CuSr2SiI (space group P63/mmc) by r2SCAN+rVV10 → bulk modulus B 40 GPa
Hf3MoN4 (space group Pm-3m) by DFT (r2SCAN) → bulk modulus B 277 GPa
Ga2Ni12MnSb (space group I4/mmm) by DFT (r2SCAN) → bulk modulus B 192 GPa
Sr2RbI5 (space group I4/mcm) by DFT (PBEsol) → bulk modulus B 15 GPa
TiNiO3 (space group Imm2) by DFT (r2SCAN) → bulk modulus B 159 GPa
cristobalite-like BPO4 by DFT (r2SCAN) → bulk modulus B 64 GPa; vs measured: bulk modulus = 56 GPa (powder, high-pressure X-ray diffraction)
La2LiI3 (space group I4/mmm) by r2SCAN+rVV10 → bulk modulus B 37 GPa
Sc2ZrTlP2S2 (space group R-3m) by DFT (r2SCAN) → bulk modulus B 79 GPa
Cu2SiTe2Se (space group Cmc21) by r2SCAN+rVV10 → bulk modulus B 65 GPa
HfNTe (space group P2/c) by DFT (r2SCAN) → bulk modulus B 30 GPa
Sc3Ga5O12 (space group Ia-3d) by DFT (r2SCAN) → bulk modulus B 182 GPa
high-temperature BaGeO3 by DFT (r2SCAN) → bulk modulus B 56 GPa